Formula  Symmetry  Case  Method  Calculated band gap [eV]  lab value
TiS2 (titanium disulfide)  P-3m1  atomically thin sheet, 2 ML  rVV10  0.00  TiS2 (P-3m1): band gap = 1.0 eV (film, 1 layer, ARPES)
TaWGeSi3  Amm2  (010) facet, d_slab = 9.2 Å  DFT-PBE  0.00  -